Calculated properties

According to MACE-MPA-0 (machine-learned potential), Sr₂AgHgBi₂ [P3m1] (+1.5% biaxial strain in the (0001) plane, other dimensions held) has an energy relative to the unstrained cell of 3.331 meV/atom and a mean in-plane stress, positive in tension of 1.069 GPa.

At the r2SCAN level, Ag₂HgGeSe₂Te₂ [P1] shows a formation energy of -0.14 eV/atom.

According to rMS-RPBEl, Nb₄CrMn₃ [P4/mmm] has a density of states within about 0.2 eV of the Fermi level of 0.563 states/eV per atom, a spin polarisation near the Fermi level of -19.54 % and a largest spin moment on one atom of 0.278 μB.

According to MACE-MPA-0 (machine-learned potential), Ti₂CrSi₆ [C222] has a formation energy of -0.48 eV/atom.

According to PET-OMat-S (machine-learned potential), Nb₂TaVSn₄Sb₄ [I4mm] has a bulk modulus of 100 GPa.

At the r2SCAN level, Sr₃Cd₂O₅ [Immm] shows a formation energy of -2.17 eV/atom.

According to RS-DDH, cubic double perovskite Ba₂MgWO₆ has a computed band gap of 4.78 eV.

According to TASK, Ti₄Mn₃Pd [P4/mmm] (remark: doubtful) has a density of states within about 0.2 eV of the Fermi level of 0.793 states/eV per atom, a spin polarisation near the Fermi level of -43.14 % and a largest spin moment on one atom of 3.521 μB.

At the PBEsol level, CuNbO₃ [C2/m] shows a bulk modulus of 46 GPa.

According to HSE06, Ti8Sn [I4/mmm] has a computed band gap of 0.00 eV.

At the PBEsol level, RuCo₂Ni₂Si₁₀ [R3m] shows a formation energy of -0.50 eV/atom.

According to SCAN+rVV10, SiSb₂Te₄ [R3m] (R3m order with 30% unlike pairs) (remark: doubtful: it includes the strain energy of another functional's geometry) has an energy relative to the R-3m order with 40% unlike pairs of -4.143 meV/atom.

At the PBEsol+DMFT level, Ti₅Co₄Al [P4/mmm] (-3% biaxial strain in the (110) plane) shows a computed band gap of 0.00 eV.

According to OFR2, CrHf₂NbN₄ [C2/m] has a net magnetic moment of 0.01 μB/atom.

At the RPA@r²SCAN level, MgTiF₆ [Fm3̄m] shows a formation energy of -3.60 eV/atom.

According to HSE06, Fe4Co4SiGe3 [Cc] has a net magnetic moment of 1.31 μB/atom.

According to HSE06+BSE, CsLi₃Ta₄O₁₂ [Im3̄] has a refractive index at 589 nm with excitons of 2.530.

According to TM, BC8 Si (-1.5% uniaxial strain along [110]) has a volume of 17.6 Å³/atom. In the lab, unstrained Si (Ia-3) shows a volume of 18.26 Å³/atom (diffraction).

At the r2SCAN level, Zr5S4 [I4/m] (at 5 GPa) shows a volume of 19.6 Å³/atom.

At the PBEsol level, Co₂Pt₂Ni₃ [R3̄m] (-1.2% uniaxial strain along [1-100]) shows a net magnetic moment of 0.85 μB/atom.

According to DD-r²SCANH, C₆H₂Cl₂O₄ [P2₁/c] (-2% biaxial strain in the (001) plane) has a computed smallest direct gap of 3.298 eV.

At the r²SCAN+rVV10 level, CS₂ [Cmce] (at 1 GPa) shows a mean electron effective mass of 1.17 m_e.

At the LDA level, C₄H₇BrINS₂ [Cc] (-3% uniaxial strain along [100]) shows a computed smallest direct gap of 2.378 eV.

According to r2SCAN, LiGeBiSe₃ [Cm] has an energy relative to the P3m1 order with 33% unlike pairs of 9.779 meV/atom.

At the LDA level, YPtSn [F4̄3m] shows a formation energy of -1.07 eV/atom.

According to TM, VPtS₃Se [P3m1] (spins alternating (0001) planes) has a net magnetic moment of 0.00 μB/atom.

According to r2SCAN, Sc3IrO [R-3c] has a lattice constant a of 6.135 Å, a lattice constant c of 14.90 Å, a density of 7.037 g/cm³ and a mean distance to the nearest neighbour of 2.290 Å.

According to r2SCAN, ScZnGaO4 [R3m] (+2.4% biaxial strain in the (0001) plane) has an energy relative to the unstrained cell of 11.47 meV/atom and a mean in-plane stress, positive in tension of 6.551 GPa.

At the rev-vdW-DF2 level, TaPd6Bi [P4/mmm] shows a density of states within about 0.2 eV of the Fermi level of 0.657 states/eV per atom.

According to PBEsol, NaMg2AlSeS3 [Cm] has a computed band gap of 2.96 eV.

According to optPBE-vdW, Pt2PdTeSe5 [Cm] has a volume of 22.4 Å³/atom.

According to r²SCAN+D3(BJ), C₆H₄S₄ [P1̄] (remark: doubtful) has a mean electron effective mass of 2.88 m_e.